First-principles data

## monoclinic Pd2FeNaO6 [C2/m, #12], compare: mixture
LDA results
volume V calculated within the local density approximation (LDA): 11.58 A^3/atom
formation energy in the local density approximation: -1.084 eV atom⁻¹
maximum local magnetic moment (LDA): 1.07 μ_B

## rhombohedral Er2Ba3O6 [R-3c, #167], compare: mixture
LDA results
remark: 4f levels left out
volume V calculated within the local density approximation (LDA): 16.53 A^3/atom
formation energy in the local density approximation: -3.375 eV atom⁻¹

## monoclinic SiB6O11 [C2, #5], compare: mixture
LDA results
volume V calculated within the local density approximation (LDA): 21.67 A^3/atom
formation energy in the local density approximation: -2.680 eV atom⁻¹

## triclinic K2Si4S9 [P1, #1], compare: mixture
LDA results
volume V calculated within the local density approximation (LDA): 21.54 A^3/atom
formation energy in the local density approximation: -0.851 eV atom⁻¹

## rhombohedral KAsF6 [R-3], compare: mixture
LDA results
volume V calculated within the local density approximation (LDA): 12.55 A^3/atom
formation energy in the local density approximation: -2.649 eV atom⁻¹
measured: volume = 14.17 Å³/atom (291 K, diffraction)

## luzonite Cu3AsS4, compare: mixture
LDA results
volume V calculated within the local density approximation (LDA): 17.25 A^3/atom
formation energy in the local density approximation: -0.268 eV atom⁻¹
measured: Cu3AsS4 (Pmn21): volume = 18.27 Å³/atom (diffraction); Cu3AsS4 (enargite, Pmn21): formation enthalpy = -179 kJ/mol (298.15 K)

## Rb2PdC2 [P-3m1], compare: mixture
LDA results
volume V calculated within the local density approximation (LDA): 24.39 A^3/atom
formation energy in the local density approximation: 0.070 eV atom⁻¹
measured: volume = 26.30 Å³/atom (diffraction)

## cubic nickel beryllide (NiBe) [Pm-3m, #221], compare: elements
LDA results
volume V calculated within the local density approximation (LDA): 8.33 A^3/atom
formation energy in the local density approximation: -0.510 eV atom⁻¹

## tetragonal CuBa2NaO4 [I4/mmm, #139], compare: mixture
LDA results
volume V calculated within the local density approximation (LDA): 15.07 A^3/atom
formation energy in the local density approximation: -2.097 eV atom⁻¹

## orthorhombic Hf2BiCsO6 [Pmc21, #26], compare: mixture
LDA results
volume V calculated within the local density approximation (LDA): 14.14 A^3/atom
formation energy in the local density approximation: -2.925 eV atom⁻¹

## AuAsTe [P212121], compare: mixture
LDA results
volume V calculated within the local density approximation (LDA): 23.27 A^3/atom
formation energy in the local density approximation: -0.011 eV atom⁻¹

## monoclinic TcCsH8 [Cc, #9], compare: mixture
LDA results
volume V calculated within the local density approximation (LDA): 10.07 A^3/atom
formation energy in the local density approximation: -0.275 eV atom⁻¹

## tetragonal strontium metatantalate (SrTa2O6) [P4/mmm, #123], compare: structure
LDA results
volume V calculated within the local density approximation (LDA): 13.33 A^3/atom
formation energy in the local density approximation: -3.344 eV atom⁻¹
measured: SrTa2O6 (Pnma): volume = 13.12 Å³/atom (diffraction)

## orthorhombic VCuCs2S4 [Fddd, #70], compare: mixture
LDA results
volume V calculated within the local density approximation (LDA): 26.50 A^3/atom
formation energy in the local density approximation: -1.115 eV atom⁻¹

## Sr2ThO4 [Pbam], compare: mixture
LDA results
volume V calculated within the local density approximation (LDA): 16.14 A^3/atom
formation energy in the local density approximation: -3.539 eV atom⁻¹

## UOI [P4/nmm], compare: mixture
LDA results
volume V calculated within the local density approximation (LDA): 22.20 A^3/atom
formation energy in the local density approximation: -2.000 eV atom⁻¹
maximum local magnetic moment (LDA): 1.76 μ_B

## marcasite lithium superoxide, compare: mixture
LDA results
volume V calculated within the local density approximation (LDA): 7.83 A^3/atom
formation energy in the local density approximation: -1.231 eV atom⁻¹
maximum local magnetic moment (LDA): 0.00 μ_B
measured: volume = 9.61 Å³/atom (diffraction)

## rhombohedral Ni3V2Si [R-3m, #166], compare: mixture
LDA results
volume V calculated within the local density approximation (LDA): 11.08 A^3/atom
formation energy in the local density approximation: -0.410 eV atom⁻¹
maximum local magnetic moment (LDA): 0.15 μ_B

## half-Heusler YNiBi [F-43m], compare: mixture
LDA results
volume V calculated within the local density approximation (LDA): 21.10 A^3/atom
formation energy in the local density approximation: -0.777 eV atom⁻¹

## orthorhombic Ca2SiB7 [Pmc21, #26], compare: mixture
LDA results
volume V calculated within the local density approximation (LDA): 11.07 A^3/atom
formation energy in the local density approximation: -0.440 eV atom⁻¹

## I-Cu2WS4 [I-42m], compare: mixture
LDA results
volume V calculated within the local density approximation (LDA): 19.73 A^3/atom
formation energy in the local density approximation: -0.459 eV atom⁻¹

## rhombohedral lithium cyanate (LiOCN) [R3m, #160], compare: mixture
LDA results
volume V calculated within the local density approximation (LDA): 9.94 A^3/atom
formation energy in the local density approximation: -1.141 eV atom⁻¹

## orthorhombic Ag2Cs3O4 [Cmcm, #63], compare: mixture
LDA results
volume V calculated within the local density approximation (LDA): 21.02 A^3/atom
formation energy in the local density approximation: -1.030 eV atom⁻¹
maximum local magnetic moment (LDA): 0.31 μ_B

## NbNi5Te2 [I4/mmm], compare: mixture
LDA results
volume V calculated within the local density approximation (LDA): 15.36 A^3/atom
formation energy in the local density approximation: -0.272 eV atom⁻¹

## solid hydrogen peroxide (H2O2) [P41212], compare: mixture
LDA results
volume V calculated within the local density approximation (LDA): 6.64 A^3/atom
formation energy in the local density approximation: -0.822 eV atom⁻¹
measured: volume = 8.24 Å³/atom (diffraction)

## monoclinic Hf4Cs2O9 [C2/m, #12], compare: mixture
LDA results
volume V calculated within the local density approximation (LDA): 14.50 A^3/atom
formation energy in the local density approximation: -3.382 eV atom⁻¹

## trigonal DyLi3S3 [P-31m, #162], compare: mixture
LDA results
remark: 4f levels left out
volume V calculated within the local density approximation (LDA): 17.87 A^3/atom
formation energy in the local density approximation: -1.678 eV atom⁻¹

## orthorhombic Sn4Pd [Ccce, #68], compare: mixture
LDA results
volume V calculated within the local density approximation (LDA): 22.92 A^3/atom
formation energy in the local density approximation: -0.275 eV atom⁻¹
measured: volume = 23.55 Å³/atom (diffraction), formation enthalpy = -135 kJ/mol, or -0.2798 eV/atom

## K2BaSiO4 [I4/mcm], compare: mixture
LDA results
volume V calculated within the local density approximation (LDA): 15.65 A^3/atom
formation energy in the local density approximation: -2.717 eV atom⁻¹

## cubic Cu3NaO4 [Pm-3n, #223], compare: mixture
LDA results
volume V calculated within the local density approximation (LDA): 9.44 A^3/atom
formation energy in the local density approximation: -1.025 eV atom⁻¹
maximum local magnetic moment (LDA): 0.00 μ_B

## tetragonal V4C2N [P4122, #91], compare: mixture
LDA results
volume V calculated within the local density approximation (LDA): 9.44 A^3/atom
formation energy in the local density approximation: -0.884 eV atom⁻¹

## tetragonal yttrium tetraboride (YB4) [P4/mbm, #127], compare: elements
LDA results
volume V calculated within the local density approximation (LDA): 9.71 A^3/atom
formation energy in the local density approximation: -0.639 eV atom⁻¹
measured: volume = 10.16 Å³/atom (diffraction), formation enthalpy = -261.7 kJ/mol (UB4 type, 298 K, reaction calorimetry with Pt)